* Al3P2As in No. 156, P = 3 GPa: MS2 calculated band gap Eg 1.64 eV
* CoAgSn4 in No. 123: HSE03 lowest ω_opt(Γ) (< 0 if imaginary) 44.58 cm⁻¹
* CuGeSbTe in No. 160: HSE06 density of states within about 0.2 eV of the Fermi energy 0.094 states/eV per atom
* ordered Mg0.5Zn0.5O in No. 164: DD-r²SCANH calculated smallest direct gap 4.833 eV [measured: Mg0.5Zn0.5O (alloy, P63mc): band gap = 4.5 eV (film)]
* ordered NaTaSe0.5S1.5 in No. 156: PET-OMat-S (machine-learned potential) lowest ω_opt(Γ) (< 0 if imaginary) 38.31 cm⁻¹
* CsAgF2 in No. 166, using the RbAgF2 cell parameters: LDA calculated band gap Eg 2.91 eV
* SiSSe in No. 46: optB86b-vdW (remark: doubtful: it relaxed to a cell whose proportions differ from the given one's by over 8%) lowest ω_opt(Γ) (< 0 if imaginary) 67.30 cm⁻¹
* Hf3ZrCN3 in No. 47: HSE06 bulk modulus K 273 GPa
* Sr3Ta2O8 in No. 166: r2SCAN enthalpy of formation -3.21 eV atom⁻¹
* Hg2BrI in P42cm: LDA density of states within about 0.2 eV of the Fermi energy 0.979 states/eV per atom
* Ca3Ag2Si in No. 123: HSE06 calculated band gap Eg 0.00 eV
* La2GeCN4F2 in No. 12: PBEsol mean high-frequency relative permittivity 4.936, directionally averaged long-wavelength refractive index 2.222
* AgGa4AlSe8 in No. 111: TM calculated band gap Eg 0.79 eV
* RhCo4 in No. 87: PBEsol density of states within about 0.4 eV of the Fermi energy 1.315 states/eV per atom, degree of spin polarisation around EF -37.48 %, largest local magnetic moment (spin contribution) 1.736 Bohr magnetons
* CdGePSb in No. 24: PET-OMat-S+D3(BJ) (machine-learned potential) (remark: without LO-TO splitting) highest Γ-point phonon frequency 332 cm⁻¹
* MgAgAl4 in No. 12, (001) biaxial strain, ε = +1.6%: PET-OMat-S (machine-learned potential) strain energy Es 1.946 meV atom⁻¹, mean in-plane stress σ∥ (positive = tensile) 1.077 GPa
* ordered Cd0.2Mg0.2Zn0.6S0.4Te0.6 in No. 8: r2SCAN (remark: doubtful) direction-averaged hole mass mh (harmonic mean) 0.303 m₀
* KN3 in R-3m: r2SCAN volume per atom 20.3 Å³ per atom [measured: KN3 (I4/mcm): volume = 16.62 Å³/atom (diffraction)]
* Ba2AuCu in No. 225, using the Ca2AuCu cell parameters: r2SCAN (remark: without LO-TO splitting) highest Γ-point phonon frequency 143 cm⁻¹
* HgSbAs in No. 160: WC density of states within about 0.2 eV of the Fermi energy 0.375 states/eV per atom, average electron speed at the Fermi level 9.433 10⁵ m/s
* CsNdO2 in No. 166, P = 2 GPa: r2SCAN largest local magnetic moment (spin contribution) 2.912 Bohr magnetons
* Pt2Rh3Au4 in No. 42: LDA (remark: doubtful: it includes the strain energy of another functional's geometry) enthalpy of formation 0.17 eV atom⁻¹
* Ag2CdGeS2Te2 in No. 5: r2SCAN direction-averaged hole mass mh (harmonic mean) 0.271 m₀, highest phonon frequency at q = 0 for the cell used in the calculation 350.4 cm⁻¹
* CaZnAgGa in No. 216: PBEsol density of states within about 0.2 eV of the Fermi energy 0.405 states/eV per atom, average electron speed at the Fermi level 7.720 10⁵ m/s, Voigt–Reuss–Hill shear modulus 7.86 GPa, Hill-averaged Young's modulus 22.58 GPa, stiffness matrix element C11 72.62 GPa, stiffness matrix element C12 53.97 GPa
* PdAgO2 in No. 47: BEEF-vdW (remark: without LO-TO splitting) highest Γ-point phonon frequency 503 cm⁻¹
* TaRhNiCu in No. 119: MACE-MPA-0 (machine-learned potential) enthalpy of formation -0.35 eV atom⁻¹
* YAgSe2 in No. 12: PBEsol volume per atom 24.8 Å³ per atom
* TaRu4Al3 in No. 123: PET-OMat-S (machine-learned potential) Voigt–Reuss–Hill shear modulus 107.8 GPa, Hill-averaged Young's modulus 277.2 GPa, stiffness matrix element C11 358.3 GPa, stiffness matrix element C12 138.7 GPa, stiffness matrix element C13 146.4 GPa, stiffness matrix element C33 366.7 GPa
* Cr3Si in Fm-3m: LDA (remark: without LO-TO splitting) highest Γ-point phonon frequency 399 cm⁻¹
* Fe2CoMn2Ni in No. 99: MACE-MPA-0 (machine-learned potential) stiffness matrix element C44 142.6 GPa, ν (Hill average) 0.240, polycrystalline longitudinal elastic wave velocity vl 5.946 km s⁻¹, transverse elastic wave velocity in the polycrystal 3.479 km s⁻¹, Debye characteristic temperature from elastic data 517.5 K
* Y2B in R-3m, on the lattice of Y2C: HSE06 density of states within about 0.2 eV of the Fermi energy 1.179 states/eV per atom, average electron speed at the Fermi level 2.440 10⁵ m/s
* CaRuIrSi2 in No. 119: MACE-MPA-0 (machine-learned potential) lowest ω_opt(Γ) (< 0 if imaginary) 141.3 cm⁻¹